Bi4Si3O12 [I-43d] | r²SCAN | volume: 14 Å³/atom [measured: volume = 14.38 Å³/atom (diffraction)]
LaYBi2 [R-3m] | r2SCAN+rVV10 | density: 7.96 g/cm³ | energy above competing phases: 4 meV/atom | cohesive energy: 4.64 eV/atom | states at Fermi level: 0.11 per eV per atom
AlBBe [F4̄3m] | r²SCAN | plasmonic quality −ε1/ε2 at 250 nm: 0.41 | reflectance at 250 nm: 71 % | transmittance of daylight through a film 10 nm thick: 63 % | contrast of the reflectance between polarisations at 250 nm: 0 points
LiGa2Ge2 [P3m1] | r2SCAN+rVV10 | energy above competing phases: 51 meV/atom | states at Fermi level: 0.32 per eV per atom
La₂N₂Ni [I4/mmm], element: Ni | r²SCAN | mean screening shift of Ni 2p3/2: 0.01 eV
CLiNO [R3m] | r2SCAN+D4 | density: 1.92 g/cm³ | energy above competing phases: 101 meV/atom
K₂Se₄SnZn [I4̄2m] | HSE | computed band gap: 2.8 eV
Sc3B2 [P-6m2] | r²SCAN (remark: the magnetic order is undecided) | largest atomic moment: 0.44 μB | magnetisation: 0.16 T | size of the spin polarisation at Fermi level: 2 % | lead of parallel spins over the best other order: 4 meV per magnetic atom
AgSbSe₂ [C2/c] | r²SCAN | magnetic moment: 0.0 μB/atom
CuS [Cm] | PBEsol with the coupling to phonons | Sommerfeld coefficient γ: 1.71 mJ/(mol K²)
Cl₁₄Po₃Zr₃ [P2] | HSE06 with spin-orbit coupling | excess of the least direct gap over the band gap with spin-orbit coupling in HSE06: 0.04 eV
HfSn [P213] | r²SCAN | formation energy: -0.3 eV/atom